Computed values

h-ScN / DFT-r2SCAN / volume: 13.4 Å3/atom [measured: ScN (Fm-3m): volume 10.94 Å³/atom (diffraction)]
tetragonal Li2AgAlAs2 (I-42d, no. 122) / r2SCAN+rVV10 / net magnetization: 0.00 μB per atom
orthorhombic NaPtGa2 (Cmcm, no. 63) / r2SCAN+rVV10 / net magnetization: 0.00 μB per atom
triclinic Ge34Sb5 (P-1, no. 2) / r2SCAN+rVV10 / elastic shear modulus: 40 GPa / elastic modulus (E): 98 GPa
monoclinic SrCaCeIrO6 (P2_1, no. 4) / r2SCAN+U / computed E_g: 0.10 eV
monoclinic Lu2I2Cl (20-1) (C2/m, no. 12) / r2SCAN+rVV10 / surface formation energy: 0.11 J/m²
tetragonal Lu2Nb3N (P4/nmm, no. 129) / DFT-r2SCAN / formation energy from the elements: -0.65 eV/atom
K7LiPb8O12 (R3), neutral Pb vacancy / DFT-r2SCAN / total magnetic moment difference (cell with one vacancy minus perfect cell): 0.45 Bohr magnetons
tetragonal Cr12FeSi26 (I4/m, no. 87) / DFT-r2SCAN / volume: 11.6 Å3/atom
VF3 (R-3c) / r2SCAN+U / ρ_calc: 3.57 g/cm^3 / ΔE vs. competing phases: -127 meV/atom [measured: density 3.363 g/cm³ (292 K)]
wolframite-type ZnMoO4 / DFT-r2SCAN / net magnetization: 0.00 μB per atom
cubic K2Sn2O3 (I2_13, no. 199) / the study of doping limits (r2SCAN+rVV10, against HSE06's band edges) / E_F − E_V at the p-type doping limit: -1.19 eV / n-type Fermi-level pinning position below the conduction band edge: 0.12 eV
Cs2TaF7 (P1) / DFT-r2SCAN / B_0: 13 GPa
Na5B6C2N4 (P1) / a learned potential, on a structure that the potential relaxed and DFT didn't / volume after relaxation with a machine-learning interatomic potential instead of DFT: 15.69 Å3/atom / E_f (MLIP energy and geometry, not DFT-relaxed): -0.654 eV/atom / machine-learned force field energy above the hull of competing phases (MLFF-optimised geometry, not optimised by DFT): 46 meV/atom
PuGeO4 (I41/a) / r2SCAN+rVV10 / B_0: 201 GPa
orthorhombic Y2Os3Si5 (Pnnm, no. 58), neutral vacant Y site (Va_Y), Y-rich chemical potentials / DFT-r2SCAN / formation energy: 4.16 eV